First-principles data

formula & space group & system & functional & result & expt. \\
\hline
V$_2$OBr$_2$ & #139 & - & r2SCAN+U+rVV10 & density 4.61 g/cm³; formation energy ΔE$_{cp}$ relative to the most competing phases 202 meV/atom & - \\
LaPt$_2$Si & #63 & compare: mixture & RPBE & volume V from the Hammer–Hansen–Nørskov functional (RPBE) 20.68 A^3/atom; ΔE$_f$ (RPBE) -1.140 eV per atom & - \\
Lu$_2$ZnHfO$_6$ & #14 & - & r2SCANh & calculated VBM–CBM gap 5.65 eV & - \\
FrFeF$_4$ & #51 & - & r2SCAN+U & mean atomic volume 17.2 A^3/atom & - \\
ClF & #8 & - & r2SCAN+rVV10 & formation energy from the elements -0.34 eV per atom & - \\
PbWS2 & P63/mmc & - & DFT-r2SCAN & density 8.09 g/cm³; formation energy ΔE$_{cp}$ relative to the most competing phases 118 meV/atom; energy of cohesion 4.74 eV per atom; electronic DOS g(E$_F$) 0.20 per eV per atom & - \\
ordered InI$_{0.5}$Cl$_{0.5}$ & #38 & - & DFT-r2SCAN & mean atomic volume 34.2 A^3/atom & - \\
MoN & #187 & - & DFT-r2SCAN & mean atomic volume 10.1 A^3/atom & MoN (P63mc): volume = 10.01 Å³/atom (diffraction) \\
Na$_2$Mn(SO$_4$)F$_2$ & #2 & - & DFT-r2SCAN & density 3.22 g/cm³; energy of cohesion 4.37 eV per atom & - \\
K$_2$Ge$_2$O$_5$ & #146 & - & DFT-r2SCAN & formation energy from the elements -1.89 eV per atom & - \\
HfVGe & #139 & - & DFT-r2SCAN & calculated VBM–CBM gap 0.00 eV & - \\
Ba$_3$CuMnSbO$_9$ & #36 & - & DFT-r2SCAN & maximum on-site magnetic moment 2.13 μB; magnetic polarization J 0.00 T; magnetic energy difference ΔE = E$_{other}$ − E$_{FM}$ (lowest-energy other order) -29.5 meV per magnetic atom & - \\
LuOF & P4/nmm & - & DFT-r2SCAN & high-frequency dielectric constant ε$_∞$ (r2SCAN) 3.28 & - \\
NaV2O3 & Cmc21 & - & r2SCAN+U & maximum on-site magnetic moment 1.81 μB; magnetic polarization J 0.00 T; unsigned degree of spin polarisation at E$_F$ 0.0 %; magnetic energy difference ΔE = E$_{other}$ − E$_{FM}$ (lowest-energy other order) -118 meV per magnetic atom & - \\
Bi$_2$CuMnO$_6$ & #14 & - & DFT-r2SCAN & net magnetization 0.20 Bohr magnetons per atom & - \\
ErIrSb & #216 & - & r2SCAN+rVV10 & negative of the reaction energy for N$_2$ uptake 4.04 eV per molecule & - \\